Calculated properties

orthorhombic CrAs by DFT-LDA -> cell volume per atom 13.3 Å^3/atom [experiment: volume 15.57 Å³/atom (diffraction)]